Computed values

Q: What does PBE give for LaOH in P4/nmm?
A: The atomic volume is 15.6 Å^3/atom.

Task: estimate the PBE+D3(BJ) result for AgScBr4 in R-3m.
Answer: lattice parameter along the a axis 3.821 angstrom and c-axis lattice parameter 36.39 angstrom

Q: What does r2SCAN give for NbTiSr₂O₆ in P4/mmm?
A: The formation energy per atom is -3.29 eV per atom.

Q: What does MEAM (force field) give for the (111) face of L12 Co₃Ti (t_film = 6.1 Å)?
A: The surface energy γ is 2.38 J/m^2.

Q: What does PBEsol+D3 give for the (11-20) face of Al₂InP₂As in P3m1 (t_film = 10.0 Å)?
A: The E_vac − E_CBM is 4.52 eV.

Q: What does PBEsol give for the (010) face of GaIn₃As₄ in Cm (t_film = 4.2 Å)?
A: The nearest-neighbor distance averaged over all atoms is 2.502 angstrom, the film thickness (nucleus to nucleus) is 2.964 angstrom and the shortest interatomic distance is 2.396 angstrom.

Task: estimate the PBE+D4 result for a substitutional arsenic atom (As_{Se}) in Se in P3₁21 ((0001)-oriented, in-plane biaxial strain of +3%, 1 of 27 sites doped).
Answer: computed widest band gap in the vicinity of the Fermi level 0.221 eV and computed energy gap between occupied and unoccupied states 0.000 eV
In the lab, undoped Se (P3121) shows a band gap of 1.8 eV (298 K).

Task: estimate the SCAN result for a neutral titanium antisite on the aluminum site (Ti_{Al}) (next to 8 Al, 2 Ti and 2 W) in Al₆WTi in C2/m (24-atom simulation cell).
Answer: electronic DOS in a window of about ±0.4 eV centered on the Fermi energy 0.306 states/eV per atom

Task: estimate the PBE0@PBE result for ZrSnGe₂Si₂N₈ in Pm.
Answer: computed widest band gap in the vicinity of the Fermi level 3.768 eV and computed energy gap between occupied and unoccupied states 3.768 eV

Q: What does revTPSS give for the (111) face of vacancy-ordered double perovskite SnCs₂Cl₆ (t_film = 12.4 Å)?
A: The E_vac − E_CBM is 3.73 eV.

Task: estimate the HSE06@PBE result for the (010) surface of MgZn2S3 in Cm (5.7 Å film).
Answer: computed E_gap 3.81 eV

Q: What does r2SCAN give for hafnium incorporated on the indium sublattice (Hf_{In}) in InSb-I (substitution level 1/16)?
A: The lattice parameter along the a axis is 6.563 angstrom, the mean distance between the dopant and its 4 nearest neighbours is 2.807 angstrom and the change in average atomic volume is 0.205 %.

Task: estimate the PBEsol result for C substituting for N (site 4 of 4) in ScInN2 in P2/m (1 in 12).
Answer: lattice parameter along the a axis 5.529 angstrom, length of lattice vector b 3.255 angstrom, c-axis lattice parameter 7.988 angstrom, mean distance between the dopant and its 6 nearest neighbours 2.292 angstrom and change in average atomic volume 0.861 %

Task: estimate the PBE result for In2PN in P-4m2.
Answer: lattice parameter along the a axis 3.894 angstrom and c-axis lattice parameter 5.494 angstrom

Q: What does rev-vdW-DF2 give for a neutral selenium monovacancy (V_{Se}) (next to 3 Nb) in WNbSe₄ in P-6m2 (24-atom simulation cell)?
A: The electronic DOS in a window of about ±0.4 eV centered on the Fermi energy is 0.276 states/eV per atom.

Q: What does PBE+D3(BJ) give for MoSeTe in R3m?
A: The directional harmonic mean hole mass ⟨1/m_h*⟩⁻¹ is 1.054 mₑ, the G_H is 39.67 GPa, the Young's modulus (Voigt–Reuss–Hill average) is 95.37 GPa, the c11 is 159.4 GPa and the c12 is 36.21 GPa.

Q: What does PBEsol give for half-Heusler SnPdZr?
A: The atomic volume is 20.9 Å^3/atom.
Experiment gives it a volume of 21.05 Å³/atom (diffraction).

Q: What does vdW-DF-cx give for SnTiHf₄S₁₂ in P-1?
A: The formation energy per atom is -1.61 eV per atom.

Q: What does vdW-DF give for germanium incorporated on the nitrogen sublattice (Ge_{N}) (next to 3 Sc and 3 Y) in Sc₂YN₃ in P-3m1 (substitution level 1/12)?
A: The electronic DOS in a window of about ±0.4 eV centered on the Fermi energy is 0.178 states/eV per atom.

Task: estimate the rSCAN result for a neutral arsenic monovacancy (V_{As}) (next to 1 Al and 3 Ga) in AlGa₂As₃ in Cm (30-atom supercell, elemental reference states) (remark: doubtful: it includes the strain energy of another functional's geometry).
Answer: E_f 3.98 eV

Task: estimate the revPBE result for TlLi₃TeSe₂ in P4/mmm.
Answer: formation energy per atom -0.63 eV per atom

Task: estimate the PBEsol result for the (11-20) face of Sn₂SSe in R-3m (t_film = 4.1 Å).
Answer: nearest-neighbor distance averaged over all atoms 2.652 angstrom, film thickness (nucleus to nucleus) 2.082 angstrom and shortest interatomic distance 2.619 angstrom

Q: What does r2SCAN give for the (001) face of rocksalt ScN (t_film = 15.8 Å)?
A: The E_vac − E_CBM is 3.36 eV.

Q: What does TPSS give for YSc2In2N5 in Cm?
A: The computed widest band gap in the vicinity of the Fermi level is 1.266 eV and the computed energy gap between occupied and unoccupied states is 1.266 eV.

Q: What does PBE give for the (11-20) face of MoSiC₂ in P3m1 (t_film = 6.2 Å)?
A: The electronic DOS in a window of about ±0.2 eV centered on the Fermi energy is 0.369 states/eV per atom.

Task: estimate the PBE result for the (11-20) face of ZrHf in P-6m2 (t_film = 6.3 Å) (remark: doubtful).
Answer: electronic DOS in a window of about ±0.2 eV centered on the Fermi energy 1.050 states/eV per atom

Q: What does PBEsol+D3(BJ) give for a 2D sheet of InSe in R3m (number of layers: 3)?
A: The E_vac − E_CBM is 4.76 eV.
Experiment gives InSe (layered, R3m) an electron affinity of 4.45 eV (few layers).

Q: What does PBEsol give for LiNaCO₃ in C2/m?
A: The CBM effective mass is 0.70 mₑ.

Task: estimate the rSCAN result for the (11-20) face of wurtzite AlSb (t_film = 6.5 Å).
Answer: surface energy γ 0.61 J/m^2

Task: estimate the LDA result for the (010) surface of Ni2PI in Cm (5.6 Å film).
Answer: electronic DOS in a window of about ±0.2 eV centered on the Fermi energy 0.690 states/eV per atom

Q: What does PW91 give for the (110) face of cubic AlP (t_film = 9.7 Å) (remark: doubtful: it includes the strain energy of another functional's geometry)?
A: The surface energy γ is 0.95 J/m^2.

Task: estimate the PET-MAD-S 1.6+D3(BJ) (machine-learned potential) result for Al3GaPN3 in P63mc.
Answer: bulk modulus B 168 GPa